First-principles data

HSE06 gives orthorhombic Lu2Mo3O12 a calculated Eg (direct) of 5.55 eV and a calculated band gap with SOC of 5.48 eV. HSE06 predicts that MgGeAs2 in I-42d has a calculated Eg (direct) of 1.51 eV, a calculated band gap with SOC of 1.45 eV, a volumetric mass density of 4.15 g/cm3 and a formation energy ΔEcp relative to the most competing phases of 8 meV/atom. Experiment gives BaGa2GeS6 (alloy, R3) a band gap of 3.23 eV. HSE06 gives BaGa2GeS6 in P1, no. 1 a calculated Eg (direct) of 3.92 eV. HSE06 predicts that HfGeO4 in I41/amd, no. 141 has a calculated Eg (direct) of 6.26 eV. HSE06 gives Sc2WO6 in P42/mnm, no. 136 a calculated Eg (direct) of 3.99 eV, a volumetric mass density of 5.85 g/cm3 and a formation energy ΔEcp relative to the most competing phases of 26 meV/atom. HSE06 predicts that spinel MgIn2O4 has a calculated Eg (direct) of 3.55 eV. HSE06 predicts that Ag2GaAlTe4 in I-4, no. 82 has a calculated Eg (direct) of 1.64 eV. r2SCAN+U predicts that CuTaO3F in P-1, no. 2 has a calculated Eg (direct) of 2.28 eV. HSE06 gives Ba3Cr2S6 in R-3c, no. 167 a calculated Eg (direct) of 2.18 eV and a calculated band gap with SOC of 2.08 eV. HSE06 predicts that CuMg2AlSe4 in I-4, no. 82 has a calculated Eg (direct) of 2.75 eV. HSE06 predicts that AgMgGaTe3 in C2221, no. 20 has a calculated Eg (direct) of 1.78 eV. HSE06 predicts that Bi4Mn3ScO12 in C2, no. 5 has a calculated Eg (direct) of 2.37 eV.